Lattice constant a, by material and method

cubic perovskite KNbO3: calculated: DFT (PBEsol) 3.986 Å; PBE0 3.981 Å; DFT (LDA) 3.954 Å | experiment: 4.023 Å (cubic); 4.021 Å (cubic perovskite)
Rb2PdCl4 (P4/mmm): calculated: DFT (PBEsol) 7.144 Å; DFT (PBE) 7.349 Å | experiment: 7.228 Å (tetragonal); 7.27 Å (tetragonal, X-ray diffraction)
PrTlMo2O8 (P4/nnc): calculated: DFT (PBEsol) 6.223 Å | experiment: 6.317 Å (single crystal, X-ray diffraction)
Ba2BiIrO6 (Fm-3m): calculated: DFT (PBEsol) 8.463 Å | experiment: 8.518 Å (cubic rock-salt-ordered double perovskite, 500 K)